SbSc₂Te (P6₃/mmc, No. 194) was studied in DFT-r2SCAN, where its volume equals 26 Å^3/atom.

Lu17Al6TcO36 (P1) was studied in DFT-r2SCAN, where its volume equals 12 Å^3/atom.

Zr8Pd3Ag (P4/mmm) was studied in DFT-r2SCAN, where its volume equals 20 Å^3/atom.

Ir₃La₄Ni (Pmm2, No. 25) was studied in DFT-r2SCAN, where its volume equals 24 Å^3/atom.

Within DFT-r2SCAN, In₁₂O₂₈RhV₃ (P1, No. 1) is found to have a volume of 12 Å^3/atom.

Within r2SCAN+rVV10, Cd₇Hg₈MoS₈Te₈ (P1, No. 1) is found to have a volume of 29 Å^3/atom.

scheelite-type AsO₄Y (I4₁/a, No. 88) was studied in DFT-r2SCAN, where its volume equals 12 Å^3/atom. Measurements on AsO4Y (I41/amd) find a volume of 12.40 Å³/atom (diffraction).

Within r2SCAN+U, perovskite CrO₃Y is found to have a volume of 11 Å^3/atom.

Within DFT-r2SCAN, I₆O₁₈RbTl₃ (P1̄, No. 2) is found to have a volume of 18 Å^3/atom.

Within DFT-r2SCAN, Al₄V₂Zr (I4/mmm, No. 139) is found to have a volume of 16 Å^3/atom.

GeNi₆Ti (P4/mmm, No. 123) was studied in DFT-r2SCAN, where its volume equals 11 Å^3/atom.

Ti2VO5 (C2/c) was studied in DFT-HSE06, where its volume equals 11 Å^3/atom.

Within DFT-r2SCAN, RhW23N48 (C222) is found to have a volume of 21 Å^3/atom.

Within DFT-PBEsol, Ge₃LaOs (I4mm, No. 107) is found to have a volume of 20 Å^3/atom.

GeO₃₂Zr₁₅ (P1, No. 1) was studied in DFT-PBEsol, where its volume equals 11 Å^3/atom.

Within DFT-r2SCAN, MnNb (Pm3̄m, No. 221) is found to have a volume of 14 Å^3/atom.

Within DFT-r2SCAN, BaBiSn₂ (Cm, No. 8) is found to have a volume of 33 Å^3/atom.

Within DFT-r2SCAN, skutterudite RhSb₃ is found to have a volume of 25 Å^3/atom. In the lab, it shows a volume of 24.59 Å³/atom (diffraction).

Cr3C2 (Cmcm) was studied in r2SCAN+rVV10, where its volume equals 9 Å^3/atom. As measured, Cr3C2 (Pnma) has a volume of 9.02 Å³/atom (diffraction).

cubic BSb (non-spin-polarized) was studied in r2SCAN+rVV10, where its volume equals 18 Å^3/atom.

Within r2SCAN+rVV10, Bi₅HgSr₈ (I4̄, No. 82) is found to have a volume of 37 Å^3/atom.

HfIr₄Sc₃ (P4/mmm, No. 123) was studied in DFT-r2SCAN, where its volume equals 17 Å^3/atom.

Within DFT-r2SCAN, AlCuTi (Amm2, No. 38) is found to have a volume of 14 Å^3/atom.

Within DFT-r2SCAN, VW (Cmmm, No. 65) is found to have a volume of 15 Å^3/atom.